First-principles data

LaSnOTe₂ (P4/nmm)
functional: r²SCAN+rVV10
ΔEf: -1.75 eV atom⁻¹

CsInP₂O₇ (P2₁/c)
functional: DFT-r2SCAN
ΔEf: -2.39 eV atom⁻¹

ordered Fe₃Ga₀.₅Al₀.₅ (Cmmm)
functional: DFT-r2SCAN
ΔEf: -0.15 eV atom⁻¹

K₃CeU₃Se₈ (R-3m)
functional: r²SCAN+rVV10
ΔEf: -1.72 eV atom⁻¹

MnFe(PO₄)₂ (Pmn2₁)
functional: r²SCAN+U
ΔEf: -2.26 eV atom⁻¹

Gd₃Au₇Sn₃ (P6₃/m)
functional: DFT-r2SCAN
ΔEf: -0.68 eV atom⁻¹

Rb₂PaOCl₅ (I4mm)
functional: r²SCAN+rVV10
ΔEf: -2.50 eV atom⁻¹

Mg₇In₃ (C2/m)
functional: DFT-r2SCAN
ΔEf: -0.11 eV atom⁻¹

KAl₉O₁₄ (P2₁/c)
functional: DFT-r2SCAN
ΔEf: -3.22 eV atom⁻¹

Y2Cu2Au (C2/m)
functional: DFT-r2SCAN
ΔEf: -0.45 eV atom⁻¹

AlRhNpO₆ (P4₂nm)
functional: DFT-r2SCAN
ΔEf: -2.49 eV atom⁻¹

ScZrZn (I4mm)
functional: DFT-r2SCAN
ΔEf: -0.22 eV atom⁻¹

Y₅CoRh₄ (P4/mmm)
functional: DFT-r2SCAN
ΔEf: -0.72 eV atom⁻¹

EuGe2-type CaSi₂
functional: DFT-r2SCAN
ΔEf: -0.41 eV atom⁻¹
observed: CaSi2 (6-layer polytype, R-3m): formation enthalpy = -113.4 kJ/mol, or -0.3918 eV/atom (powder, 298 K, Knudsen effusion mass spectrometry and microbalance)

Ce₂O₂BrCl (P4mm)
functional: r²SCAN+U
ΔEf: -3.40 eV atom⁻¹

Mn2ZrF8·6H2O (C2/c)
functional: r²SCAN+U+rVV10
ΔEf: -2.00 eV atom⁻¹

K₆TlF₁₂ (R-3)
functional: DFT-r2SCAN
ΔEf: -2.34 eV atom⁻¹

BaGa₄ (I4/mmm)
functional: DFT-r2SCAN
ΔEf: -0.51 eV atom⁻¹

RaEuF₅ (C2/c)
functional: DFT-r2SCAN
ΔEf: -4.06 eV atom⁻¹

Sr3AgSn3 (C2/m)
functional: DFT-r2SCAN
ΔEf: -0.70 eV atom⁻¹

SrPd₆Si₄ (P-6m2)
functional: DFT-r2SCAN
ΔEf: -0.71 eV atom⁻¹

Sr2Cu2FeAlO7 (Ima2)
functional: r²SCAN+U
ΔEf: -2.17 eV atom⁻¹

RuBi4Br2 (C2/m)
functional: r²SCAN+rVV10
ΔEf: -0.33 eV atom⁻¹

SrMg₂Ga₄Al (R-3m)
functional: DFT-r2SCAN
ΔEf: -0.20 eV atom⁻¹